Computed values

Compound & Symmetry & System & Method & Remark & Result & measured \\
\hline
ordered Mg$_{0.2}$Zn$_{0.8}$Se$_{0.8}$Te$_{0.2}$ & Imm2 & (001) biaxial strain, ε = -1.2% & DFT-HSE06 & - & calculated smallest direct gap 2.203 eV & - \\
ordered KTa$_{0.25}$Nb$_{0.75}$N$_2$ & P$\bar{4}$ & - & DFT-r2SCAN & - & calculated smallest direct gap 2.727 eV & - \\
BaZrGeO$_5$ & C2/c & - & DFT-HSE06 & - & calculated smallest direct gap 5.349 eV; median optical transition energy E$_{med}$ 11.12 eV & - \\
MgCdHg$_4$Se$_2$Te$_4$ & C2 & - & evGW0@r2SCAN & - & calculated smallest direct gap 2.471 eV & - \\
TlYbSe$_2$ & P6$_3$/mmc & at the lattice parameters of CsYbSe$_2$ & DFT-HSE06 & 4f levels left out & calculated smallest direct gap 2.830 eV; hole eff. mass (directional harmonic avg.) 0.333 m_e & - \\
S (elemental sulfur) & P$\bar{1}$ & at 1 GPa & DFT (LDA) & - & calculated smallest direct gap 1.788 eV & - \\
Zr2Pt3SSe9 & Cm & - & r2SCAN+rVV10 & - & calculated smallest direct gap 0.908 eV & - \\
BaSiP2O8 & C2/m & -1.6% biaxial strain in the (001) plane & DFT-r2SCAN & - & calculated smallest direct gap 6.299 eV & - \\
ordered In$_{0.75}$Al$_{0.25}$As$_{0.5}$Sb$_{0.5}$ & P$\bar{4}$m2 & at the lattice parameters of In$_3$AlP$_2$Sb$_2$ & evGW0@r2SCAN & - & calculated smallest direct gap 0.979 eV & - \\
Ca2Ta2O7 & Fd-3m & -2% biaxial strain in the (001) plane & DFT-PBEsol & - & calculated smallest direct gap 2.297 eV & - \\
BaAu2SiSe4 & I222 & - & LAK & - & calculated smallest direct gap 2.000 eV & - \\
BeHgC$_2$N$_4$ & C222 & - & mBEEF & - & calculated smallest direct gap 2.759 eV & - \\
GaNbO$_4$ (gallium orthoniobate) & C2/m & (001) in-plane biaxial strain of +4.5%, no out-of-plane cell relaxation & DFT-PBEsol & - & calculated smallest direct gap 3.531 eV & - \\
NaIn4I5 & R-3m & +1.2% biaxial strain in the (0001) plane & r2SCAN+rVV10 & - & calculated smallest direct gap 1.514 eV & - \\
BeGeN$_2$ & I$\bar{4}$2d & - & DFT-r2SCAN & - & calculated smallest direct gap 3.842 eV & BeGeN2 (Pmc21): band gap = 4.9 eV (powder, diffuse reflectance) \\
ScGa$_3$Al$_3$Sb$_7$ & R3m & - & DFT-HSE06 & - & calculated smallest direct gap 1.046 eV & - \\
Pb$_7$SSe$_4$Te$_2$ & R$\bar{3}$m & - & DFT-r2SCAN & - & calculated smallest direct gap 0.781 eV & - \\
ordered In$_{0.2}$Al$_{0.8}$N & Imm2 & - & DD-PBE0 & - & calculated smallest direct gap 3.683 eV & In0.2Al0.8N (alloy, P63mc): band gap = 4.44 eV (film, in the basal plane, 300 K, spectroscopic ellipsometry) \\
Hg2MgSeTe2 & P3m1 & on the lattice of Hg2CdSeTe2 & DFT-HSE06 & - & calculated smallest direct gap 0.539 eV & - \\
TiMo2S8 & P-3m1 & at 1 GPa & HSE06+D3(BJ) & - & calculated smallest direct gap 0.505 eV & - \\
C10H8N2O2S & P-1 & - & DD-RSH-CAM & - & calculated smallest direct gap 4.996 eV & - \\
C$_{10}$H$_{10}$Cl$_2$HgN$_6$O$_2$ & P$\bar{1}$ & at 1.5 GPa & DD-RSH-CAM & - & calculated smallest direct gap 5.130 eV & - \\
K$_4$InBrCl$_4$ & Cm & (001) in-plane biaxial strain of +2.4%, no out-of-plane cell relaxation & GLLB-SC & - & calculated smallest direct gap 5.399 eV & - \\
InGa5AsP5 & P3m1 & - & r2SCAN0 & - & calculated smallest direct gap 2.135 eV & - \\